Calculated properties

| formula | symmetry | system | functional | remark | result | expt. |
|---|---|---|---|---|---|---|
| Cu₆MoTi₂ | P6/mmm | - | optB88-vdW | - | density of states within about 0.2 eV of the Fermi level 0.445 states/eV per atom | - |
| HgMgS₂ | Pmc2₁ | - | AM05 | - | hole mass (harmonic mean over directions) 0.491 m_e | - |
| Al₄Pd₂Zn | Cmmm | - | HSE06 | doubtful: it includes the strain energy of another functional's geometry | energy of formation -0.6 eV per atom | - |
| SnSi₅C₆ | P3m1 | - | HSE06 | - | theoretical smallest direct gap 3.417 eV | - |
| Al₂Si₂O₇ | C2/m | - | LDA | doubtful | hole mass (harmonic mean over directions) 2.301 m_e | - |
| ZnTe | P6422 | - | Stillinger-Weber (force field) | doubtful: it relaxed to a cell whose proportions differ from the given one's by over 8%; without LO-TO splitting | top optical phonon 237 cm⁻¹ | ZnTe (zinc blende, F-43m): highest zone-centre phonon 177 cm⁻¹ (single crystal, 300 K, off-resonance Raman) |
| KGeP | P3m1 | - | vdW-DF3-opt1 | - | energy of formation -0.4 eV per atom | - |
| GaBP2 | Cm | - | PBEsol+D3 | - | energy of formation -0.3 eV per atom | - |
| SnPb₃S₄ | R3̄m | - | r2SCAN | - | lattice constant a 4.196 Å; lattice constant c 41.12 Å; density 6.900 g/cm³; mean distance to the nearest neighbour 2.958 Å; shortest distance from S to its first shell of neighbours 2.922 Å; longest distance from S to its first shell of neighbours 2.987 Å | - |
| AlPd₅Ge | P4/mmm | on the lattice of Pd5SnGe | r2SCAN | - | resistivity at 300 K 14 μΩ cm | - |
| Pb₃CdRh₂ | Fmmm | - | PBEsol | - | elastic Debye temperature 148.8 K | - |
| GaTiSi | Cmcm | at 9 GPa | HISS | - | volume 14 Å³ per atom | - |